Computed values

Compound	Symmetry	System	Method	Remark	Result	expt.
PbTi₂SnO₆	P4/mmm	-	PBE	-	formation energy per atom -2.25 eV per atom	-
Zr₂CS MAX phase	P6₃/mmc	-	PBEsol	-	atomic volume 15.0 A^3/atom	volume 15.12 Å³/atom (diffraction)
In₄Ga₂PAs₅	C2	biaxially strained by -0.75% in the (001) plane	PBE	-	atomic volume 27.1 A^3/atom	-
MgHfTa₂O₈	P2	-	TPSS	doubtful: it includes the strain energy of another functional's geometry	formation energy per atom -3.06 eV per atom	-